Simulation summary

hexagonal AuCa2Cu9 (P-6m2), (10-10) facet | r2SCAN meta-GGA | surface formation energy 1.22 J/m2
cubic BeLi (Fd-3m) | phonons alone in r²SCAN, at 300 K | r2SCAN electron mean free path at room temperature 9.4 nm
hexagonal GeSe (P63mc) | HSE06 hybrid DFT | calculated band gap 2.46 eV [expt.: GeSe (Pnma): band gap = 1.0 eV (single crystal, optical absorption)]
rhombohedral MgN2Sn (R-3m), carriers: electrons | a model fitted to full electron-phonon transport (PBEsol, on bands fitted to HSE06's) | optimized power factor S²σ for electron doping (directional mean, model calibrated on full matrix elements) 11 μW/(cm K²)
monoclinic Sc3SiTe2 (C2/m) | r2SCAN meta-GGA | formation enthalpy -1.20 eV atom⁻¹
orthorhombic HfO4Sn (Pmmm) | DD-r²SCANH with spin-orbit coupling | DD-r2SCANH minimum direct gap minus fundamental gap 0.00 eV
Mg3Zn5O8 (P3m1), temperature: 300 | HSE06 hybrid DFT | c-axis lattice thermal conductivity at room temperature from the Boltzmann transport equation with HSE06 16.72 W m-1 K-1
orthorhombic FeNb2O12Ti3 (Pmna) | r²SCAN+U | formation enthalpy -2.98 eV atom⁻¹
Rb2In2TeS3 (C2/c) | r²SCAN+rVV10 | mass density 4.03 g/cm³ | formation energy ΔEcp relative to the most competing phases 24 meV per atom | cohesive energy 3.42 eV atom⁻¹
monoclinic O5Sb2Ti (P21/m) | HSE06 hybrid DFT | total magnetic moment per atom 0.00 μB per atom
orthorhombic PbSr2 (Cmce) | r2SCAN meta-GGA | mean atomic volume 38.4 A^3/atom [expt.: PbSr2 (Pnma): volume = 38.47 Å³/atom (diffraction)]
Hg3Zn3Se2S4 (P-4m2) | r²SCAN+rVV10 | shear modulus G 20 GPa | modulus of elasticity in tension 54 GPa
trigonal CuGe3Si (P-3m1), gap: HSE06, wavelength: 365, period: 100, width: 27, height: 150 | r²SCAN, with independent particles | refractive index n of the film at 365 nm 3.85 | k_film(365 nm) 2.32
tetragonal AsCuKNaS4 (I-4) | r2SCAN meta-GGA | r2SCAN high-frequency relative permittivity 5.72
trigonal ordered Mg0.5Zn0.5S (P3m1), (10-10) facet | r2SCAN meta-GGA | surface formation energy 0.54 J/m2
BaGeF6 (R-3m), (11-20) surface | r²SCAN+rVV10 | ionization potential (IP) 9.41 eV
rhombohedral Po2SbTe2 (R-3m) | r2SCAN meta-GGA | net transport spin polarization along the majority-spin direction 0.00 % | lowest intraband plasma frequency over all polarization directions 6.02 eV | largest principal value of the plasma frequency tensor 7.76 eV | bulk resistivity times mean free path, ρ0λ 11.2 10⁻¹⁶ Ω m² | ρ × λ (best axis) 9.9 10⁻¹⁶ Ω m² | resistivity–mean free path product along the least favorable axis 15.1 10⁻¹⁶ Ω m²
O1-NiO2, (0001) facet, no spin | r²SCAN+U+rVV10 | surface formation energy 0.20 J/m2
hexagonal Nb3O6Tm (P6322) | r2SCAN meta-GGA | formation enthalpy -3.02 eV atom⁻¹
cubic BaLa2Te4 (Fd-3m), (311) facet | r2SCAN meta-GGA | surface formation energy 0.43 J/m2
trigonal InSe3Si (P-31m) | r²SCAN+rVV10 | calculated Eg (direct) 1.72 eV
Hf3Zr4TiO16 (I-4m2) | r2SCAN meta-GGA | mass density 7.59 g/cm³ | formation energy ΔEcp relative to the most competing phases 42 meV per atom | cohesive energy 7.50 eV atom⁻¹
RuSe2 (Pa-3) | r2SCAN meta-GGA | bulk modulus 149 GPa
trigonal I3Tl (P-3c1), gap: HSE06, wavelength: 589, thickness: 500 | an independent-particle absorption spectrum (r²SCAN, shifted to HSE06's gap) | calculated optical absorption edge minus bandgap 0.09 eV | refractive index n (λ = 589 nm) 3.47 | Δn(589 nm) 0.132
orthorhombic PdSn4 (Ccce) | r2SCAN meta-GGA | mean atomic volume 24.1 A^3/atom [expt.: volume = 23.55 Å³/atom (diffraction)]
rhombohedral BiMgO3 (R3), (0001) facet | r2SCAN meta-GGA | surface formation energy 0.58 J/m2
YSbO4 (C2/c) | r2SCAN meta-GGA | shear modulus G 82 GPa | modulus of elasticity in tension 210 GPa
rhombohedral F8SSi (R3) | r²SCAN+rVV10 | total magnetic moment per atom 0.00 μB per atom
orthorhombic CaMnS4Si (Cmcm) | r2SCAN meta-GGA | mass density 2.62 g/cm³ | formation energy ΔEcp relative to the most competing phases 80 meV per atom | cohesive energy 4.41 eV atom⁻¹
monoclinic CaGeO5Zr (C2/c) | HSE06+D3 | mean atomic volume 13.1 A^3/atom
triclinic FH3INSn (P1) | rev-vdW-DF2 | total magnetic moment per atom 0.00 μB per atom
FePd3 (R-3m) | r2SCAN meta-GGA | formation enthalpy -0.15 eV atom⁻¹ [expt.: FePd3 (Pm-3m): formation enthalpy = -63.99 kJ/mol (high-temperature direct synthesis calorimetry)]